Simulation summary

[PBEsol] trigonal Al4 As1 Sb3 in P3m1, No. 156 (remark: doubtful: the gap is so narrow that the bands may be inverted): hole mass (harmonic mean over directions) = 0.206 m_e
[PET-OMAD-S (machine-learned potential)] orthorhombic Ag1 B2 Ti2 in Cmmm, No. 65: bulk modulus = 154 GPa
[r²SCAN50] tetragonal Se1 Sr2 Te1 in P4/mmm, No. 123: calculated smallest direct gap = 4.962 eV
[HSE06] delafossite PtCoO2, +1.5% biaxial strain in the (10-10) plane: lowest optical phonon at the zone centre (negative if imaginary) = 167.2 cm⁻¹
[r2SCAN] monoclinic Ag2 C3 Cu1 N3 S3 in Cm, No. 8: volume = 21 Å³ per atom
[r²SCAN+rVV10] CaGa2S2Se2 in Cccm: electron effective mass = 0.43 electron masses
[MACE-MPA-0 (machine-learned potential)] orthorhombic Al3 Ta1 Ti2 in Pmmm, No. 47 (remark: without LO-TO splitting): highest zone-center phonon = 292 cm⁻¹
[mBEEF] hexagonal Al3 Hf2 Mn1 Ti1 in P6mm, No. 183 (remark: doubtful): formation energy = -0.3 eV per atom
[HSE06] tetragonal Cs2 Li2 S1 Se1 in P4mm, No. 99: calculated smallest direct gap = 3.416 eV
[r2SCAN] orthorhombic Fr1 H1 Pt1 in Cmcm, No. 63 (remark: without LO-TO splitting): highest zone-center phonon = 1634 cm⁻¹
[HSEsol] rhombohedral C1 Ga1 Hf2 in R3m, No. 160: calculated band gap = 0.0 eV
[HSE06] rhombohedral In1 Lu1 S2 in R3m, No. 160, on the lattice of LuInSe2: calculated band gap = 1.8 eV
[PBEsol] α-strontium metasilicate, +2.4% biaxial strain in the (001) plane: volume = 15 Å³ per atom; vs measured: unstrained SrSiO3 (C2/c): volume 14.87 Å³/atom (293 K, diffraction)
[PET-OMat-S (machine-learned potential)] CoPdCu2In in P3m1 (remark: not the ground state): formation energy = 0.1 eV per atom
[EV93] Cd6S5Te in P3m1: hole mass (harmonic mean over directions) = 0.379 m_e
[PET-OMat-S (machine-learned potential)] W in Im-3m: volume = 16 Å³ per atom; vs measured: volume 15.85 Å³/atom (298 K, diffraction)
[HSEsol] hexagonal Ag1 Ca1 P1 in P6_3/mmc, No. 194: calculated smallest direct gap = 0.839 eV
[r2SCAN] Ta2GaC MAX phase, -1.2% uniaxial strain along [1-100]: lowest optical phonon at the zone centre (negative if imaginary) = 63.44 cm⁻¹
[LDA] orthorhombic I4 Na3 Tl1 in Cmmm, No. 65: mean electronic relative permittivity = 4.333, long-wavelength refractive index (mean over directions) = 2.082
[HSE06] hexagonal Bi1 Sb1 Sc2 in P6_3/mmc, No. 194: volume = 26 Å³ per atom
[HSE06] ZnS in P63mc, at 5 GPa: calculated band gap = 3.7 eV; vs measured: ZnS (sphalerite, F-43m) at ambient pressure: band gap 3.6 eV (at Γ)
[HSE06] BAl4As4Sb in I-4m2: lowest optical phonon at the zone centre (negative if imaginary) = 60.75 cm⁻¹
[r²SCAN+D3(BJ)] orthorhombic CuGeO3 in Pmma, -0.5% uniaxial strain along [010] (remark: not the ground state): longest distance from O to its first shell of neighbours = 1.930 Å, mean transverse strain = 0.174 %
[HISS] tetragonal In1 Zr3 in I4/mmm, No. 139: density of states within about 0.2 eV of the Fermi level = 0.620 states/eV per atom, mean Fermi velocity = 4.218 10⁵ m/s
[PBEsol] hexagonal Cu1 Ge1 Zn2 in P6_3/mmc, No. 194: density of states within about 0.2 eV of the Fermi level = 0.331 states/eV per atom, elastic constant C11 = 98.27 GPa, elastic constant C12 = 124.5 GPa, elastic constant C13 = 70.28 GPa, elastic constant C33 = 122.8 GPa, elastic constant C44 = 2.82 GPa
[LAK] tetragonal Cd3 Co1 Ni2 in P4/mmm, No. 123 (remark: doubtful: it includes the strain energy of another functional's geometry): formation energy = 0.4 eV per atom
[rVV10] monoclinic S4 Se2 Sn3 in C2/m, No. 12, -4.5% uniaxial strain along [010]: volume = 24 Å³ per atom
[PBEsol] Mg3CuGa2Al3 in P-62m: lowest optical phonon at the zone centre (negative if imaginary) = 122.2 cm⁻¹, resistivity from phonons at 300 K (in the basal plane) = 11.41 μΩ cm, resistivity from phonons at 300 K (along c) = 7.671 μΩ cm, electron-phonon coupling constant λ = 0.350, electrons' mean free path at 300 K = 13.33 nm
[SevenNet-l3i5 (machine-learned potential)] orthorhombic Cl4 Cs1 K1 Pd1 in Pmmm, No. 47: volume = 35 Å³ per atom
[PBEsol] tetragonal Ba1 Cu2 Ga1 S4 in I-42m, No. 121: volume = 20 Å³ per atom
[r2SCAN] Na2TlInBr4 in P2/m, -3% uniaxial strain along [100]: volume = 31 Å³ per atom
[PBEsol] hexagonal Ni5 Pd1 in P-6m2, No. 187: bulk modulus = 219 GPa